First-principles data

## orthorhombic KScHf2O6 (Amm2)
HSE03 results
theoretical smallest direct gap: 5.205 eV

## tetragonal Ga3AsSb2 (I-4m2)
PET-OMAD-S (machine-learned potential) results
energy of formation: -0.17 eV/atom

## tetragonal Sr2TiZrO6 (P4/mmm)
DFT-PBEsol results
lattice constant a: 4.032 Å
lattice constant c: 7.997 Å
density: 5.241 g/cm³
mean distance to the nearest neighbour: 2.132 Å
shortest distance from Sr to its first shell of neighbours: 2.761 Å
longest distance from Sr to its first shell of neighbours: 2.920 Å

## orthorhombic ordered Al0.75In0.25P (Amm2), +0.75% uniaxial strain along [100]
PET-OMat-S (machine-learned potential) results
energy relative to the unstrained cell: 0.417 meV/atom
uniaxial stress, positive in tension: 0.801 GPa

## hexagonal WReS2Se2 (P-6m2), +1.5% biaxial strain in the (0001) plane
optB88-vdW results
volume: 19.9 Å³/atom

## sellaite (magnesium fluoride)
DFT-HSE06 results
theoretical band gap: 9.34 eV
measured: band gap 12.0 eV

## Mn6RuPtN2 (P4/mmm)
revTPSS results
remark: doubtful
net moment: 1.18 μB/atom

## orthorhombic Mn2AuAl (Pmmm), -0.75% biaxial strain in the (001) plane
DFT (LDA) results
density of states within about 0.2 eV of the Fermi level: 0.903 states/eV per atom
mean Fermi velocity: 2.773 10⁵ m/s
spin polarisation near the Fermi level: -31.69 %
largest spin moment on one atom: 2.646 μB

## zinc blende Si0.5Ge0.5, at 4 GPa
DFT-PBEsol results
volume: 20.5 Å³/atom

## monoclinic ordered GaP0.5As0.5 (Cm), -1.5% uniaxial strain along [100]
WC results
energy relative to the unstrained cell: 1.818 meV/atom
uniaxial stress, positive in tension: -1.774 GPa

## tetragonal Ca2MgPbGe2 (P-4m2), P-4m2 order with 33% unlike pairs
MACE-MPA-0 (machine-learned potential) results
energy relative to the P-4m2 order with 100% unlike pairs: 124.4 meV/atom

## orthorhombic Co3PdB2 (Fmm2), +1.5% uniaxial strain along [001]
DFT-PBEsol results
volume: 9.2 Å³/atom

## Bi4Sb2S9, two-dimensional (2D) nanosheet
DFT-PBE results
energy of formation: -0.29 eV/atom

## tetragonal FeO (iron(II) oxide) (P42/mmc)
optB88-vdW results
remark: not the ground state
volume: 10.1 Å³/atom
measured: FeO (R-3m): volume 10.07 Å³/atom (8 K, diffraction)

## cubic FeCoAgPb (F-43m)
PET-OMat-S (machine-learned potential) results
lowest optical phonon at the zone centre (negative if imaginary): 74.54 cm⁻¹

## A-gadolinium oxide, +0.5% biaxial strain in the (0001) plane
SevenNet-l3i5 (machine-learned potential) results
volume: 14.6 Å³/atom
measured: unstrained Gd2O3 (Ia-3): volume 15.70 Å³/atom (diffraction)

## K2BiSbF12 (Cmmm), +1.5% uniaxial strain along [100]
PBE+D3(BJ) results
energy relative to the unstrained cell: 0.225 meV/atom
uniaxial stress, positive in tension: 0.359 GPa

## cubic V4GaS8, +2.4% uniaxial strain along [001]
DFT-r2SCAN results
net moment: 0.39 μB/atom
measured: unstrained V4GaS8 (F-43m): saturation moment per atom 0.062 μB

## WMo3SeTe7, two-dimensional (2D) nanosheet
rev-vdW-DF2 results
energy of formation: -0.14 eV/atom

## auricupride (AuCu3), +1% uniaxial strain along [001]
AM05 results
remark: without LO-TO splitting
top optical phonon: 259 cm-1

## monoclinic Ti3Ni3Al2 (Pm), -1% uniaxial strain along [001]
DFT-r2SCAN results
density of states within about 0.2 eV of the Fermi level: 0.823 states/eV per atom

## orthorhombic ordered W0.75Mo0.25O3 (Pmmm), -0.5% uniaxial strain along [100]
DFT-PBE results
energy relative to the unstrained cell: 0.690 meV/atom
uniaxial stress, positive in tension: -2.987 GPa

## MnGa2SnO6 (P-6m2)
DFT-PBE results
density of states within about 0.2 eV of the Fermi level: 0.197 states/eV per atom
spin polarisation near the Fermi level: 3.81 %
largest spin moment on one atom: 3.010 μB

## Ba2FeWO6 double perovskite (Fm-3m), +2% biaxial strain in the (001) plane, other dimensions held
CHGNet 0.3.0 (machine-learned potential) results
energy relative to the unstrained cell: 7.191 meV/atom
mean in-plane stress, positive in tension: 3.948 GPa